First-principles data

- MgPt₂Si (space group I4/mmm, no. 139): GGA-PBEsol density of states within about 0.2 eV of the Fermi level 0.692 states/eV per atom, mean Fermi velocity 4.228 10⁵ m/s, Drude plasma energy (mean over directions) 6.204 eV, Drude plasma energy (in the basal plane) 4.936 eV, Drude plasma energy (along c) 8.169 eV, resistivity times mean free path, ρλ (mean over directions) 8.697 10⁻¹⁶ Ω m²
- 4H-silver, uniaxially strained by +2.4% along [112̄0], zero transverse strain: GGA-PBEsol (remark: without LO-TO splitting) top optical phonon 172 cm-1
- As₂TaY₂Zr (space group Immm, no. 71): r²SCAN density 7.795 g/cm³, mean distance to the nearest neighbour 2.872 Å, mean distance from Zr to its 8 nearest neighbours 2.871 Å, mean distance from Ta to its 8 nearest neighbours 2.839 Å
- AgCuIn₂Te₄ (space group I4̄, no. 82), at 3 GPa: GGA-PBEsol (remark: without LO-TO splitting) top optical phonon 195 cm-1
- MoFe4 (space group I4/m): r²SCAN (remark: doubtful) density of states within about 0.2 eV of the Fermi level 0.529 states/eV per atom, spin polarisation near the Fermi level 7.76 %, largest spin moment on one atom 2.575 μB
- Nb5CN4 (space group P-6m2): rev-vdW-DF2 calculated band gap 0.0 eV
- antimony selenobromide (space group P2₁/m, no. 11): DFT-LDA volume 29 Å³/atom
- BiS₂Sc₃Te₄ (space group R3m, no. 160): rVV10 (remark: without LO-TO splitting) top optical phonon 257 cm-1
- nickel diselenide (space group P3̄m1, no. 164), (0001) in-plane biaxial strain of +1.2%: vdW-DF-cx lowest optical phonon at the zone centre (negative if imaginary) 123.9 cm⁻¹
- Cd2Pb2STe3 (space group P3m1): DFT-LDA mean electron mass 0.43 m_e
- MoPt2Au2 (space group P-3m1): OFR2 density of states within about 0.2 eV of the Fermi level 0.849 states/eV per atom
- AgRhSe₂ (space group R3m, no. 160): PET-MAD-S 1.6+D3(BJ) (machine-learned potential) elastic constant C44 12.51 GPa, Poisson's ratio (Hill average) 0.400, longitudinal speed of sound in a polycrystal 3.925 km/s, transverse speed of sound in a polycrystal 1.601 km/s, elastic Debye temperature 197.1 K
- BiNa₃S₄ (space group I4̄3m, no. 217): r²SCAN-L calculated smallest direct gap 0.891 eV
- AlAs₂Ga₄P₃ (space group R3m, no. 160), (101̄0) in-plane biaxial strain of +3%: GGA-PBEsol calculated band gap 0.7 eV
- BaCuSn₃ (space group I4mm, no. 107): DFT-LDA density of states within about 0.4 eV of the Fermi level 0.318 states/eV per atom
- Hg3Zn2Te5 (space group Imm2): r²SCAN+D4 (remark: doubtful: the gap is so narrow that the bands may be inverted) hole mass (harmonic mean over directions) 0.072 m_e
- AuBa₂BrO₂ (space group R3̄m, no. 166): GGA-PBEsol static permittivity 9
- AlCuNiTi (space group F4̄3m, no. 216): HLE17 density of states within about 0.2 eV of the Fermi level 0.488 states/eV per atom, mean Fermi velocity 3.014 10⁵ m/s
- MgO₂Zn (space group P4̄m2, no. 115), (001) in-plane biaxial strain of +1%: r²SCAN volume 12 Å³/atom
- Au₂C₂Fe₃Mn (space group Pm, no. 6): r²SCAN volume 12 Å³/atom
- A7 phosphorus: PET-OMAD-S (machine-learned potential) (remark: without LO-TO splitting) top optical phonon 307 cm-1; vs expt.: P (orthorhombic A17 black phosphorus, Cmce): highest zone-centre phonon = 467 cm⁻¹ (Raman)
- NiAs-type barium oxide (space group P6₃/mmc, no. 194), +1.2% [11̄00] uniaxial strain: HSE calculated band gap 3.8 eV; vs expt.: unstrained BaO (Fm-3m): band gap = 3.9 eV
- TlCdPCl6 (space group P312): GW (G₀W₀@PBEsol) calculated band gap 3.9 eV
- InTi₂ (space group Cmcm, no. 63): GGA-PBEsol (remark: without LO-TO splitting) top optical phonon 268 cm-1